Simulation summary

ordered In$_{0.5}$Ga$_{0.25}$Al$_{0.25}$N (space group No. 156)
functional: LDA
calculated bandgap: 0.4 eV

AlTaO4 (space group Cmmm), +2% biaxial strain in the (100) plane, other dimensions held
functional: LDA
calculated bandgap: 1.9 eV

zinc-blende CdS (space group F-43m)
functional: GW (G0W0@PBE)
calculated bandgap: 1.9 eV
lab value: band gap 2.42 eV (sphalerite, 298 K)

ordered Ge$_{0.25}$Si$_{0.75}$O$_2$ (space group No. 115), under 6 GPa pressure
functional: rev-vdW-DF2
calculated bandgap: 5.0 eV

MoOSe (space group P4/nmm)
functional: HSEsol
calculated bandgap: 0.0 eV

cubic HfO2 (space group Fm-3m)
functional: PBEsol
calculated bandgap: 3.7 eV
lab value: HfO2 (phase not stated): band gap 5.6 eV (approximate, gate dielectric)

Si$_2$CO$_6$ (space group No. 5), +2.4% uniaxial deformation along [010]
functional: HSE06@PBE
calculated bandgap: 8.4 eV

BiAlO$_3$ (space group No. 161), lattice fixed to that of BiRuO$_3$
functional: PBEsol
calculated bandgap: 2.6 eV

Ag2NiSn (space group F-43m), -0.5% uniaxial strain along [001]
functional: PBE
calculated bandgap: 0.0 eV

CaLa$_4$HgSe$_8$ (space group No. 82)
functional: PBE+D3(BJ)
calculated bandgap: 0.7 eV

GeSi$_2$ (space group No. 12), -1.5% uniaxial deformation along [100]
functional: PBEsol
calculated bandgap: 0.3 eV

Sn2HfTiO6 (space group I4mm), at 8 GPa
functional: PBEsol
calculated bandgap: 1.4 eV

Ca2NCl (space group P-3m1)
functional: PBEsol
calculated bandgap: 2.1 eV

WVO4 (space group P21/c)
functional: PBEsol
calculated bandgap: 0.0 eV

In$_2$GeSiO$_7$ (space group No. 8)
functional: LDA
calculated bandgap: 2.4 eV

PbTiO$_2$S (space group No. 123)
functional: PBE
calculated bandgap: 0.2 eV

MgSnO$_3$ (magnesium metastannate) (space group No. 155)
functional: GLLB-SC
calculated bandgap: 4.7 eV
lab value: MgSnO3 (phase not stated): optical gap 3.38 eV (film, direct allowed, spray-deposited from 1:1 Mg:Sn solution, annealed at 500 C, Tauc plot)

Ta$_2$TiC$_3$ (space group No. 164)
functional: revPBE
calculated bandgap: 0.0 eV

ordered SnGe$_{0.5}$Si$_{1.5}$N$_4$ (space group No. 6), (001)-plane biaxial strain: -3%
functional: PBEsol
calculated bandgap: 1.8 eV

ordered Cd$_{0.5}$Mg$_{0.5}$Te (space group No. 156), (0001)-plane biaxial strain: +0.8%
functional: HSE06@PBE
calculated bandgap: 2.1 eV

rutile stannic oxide, (001)-plane biaxial strain: +2%
functional: PBE+D3
calculated bandgap: 0.3 eV
lab value: unstrained SnO2 (rutile, P42/mnm): band gap 3.5 eV

ordered W$_{0.75}$Mo$_{0.25}$S$_2$ (space group No. 187), -0.5% uniaxial deformation along [1$\bar{1}$00]
functional: optB86b-vdW
calculated bandgap: 0.8 eV
lab value: W0.75Mo0.25S2 (alloy, P63/mmc): band gap 2.27 eV (1 layer, 300 K, scanning tunnelling spectroscopy)

stibiocolumbite (SbNbO$_4$), (001)-plane biaxial strain: -1%
functional: HSE06@PBE
calculated bandgap: 4.0 eV
lab value: unstrained SbNbO4 (Pna21): band gap 3.1 eV (powder, diffuse reflectance)

ordered Co$_2$Hf$_{0.5}$Zr$_{0.5}$Si$_2$ (space group No. 65)
functional: revTPSS
calculated bandgap: 0.0 eV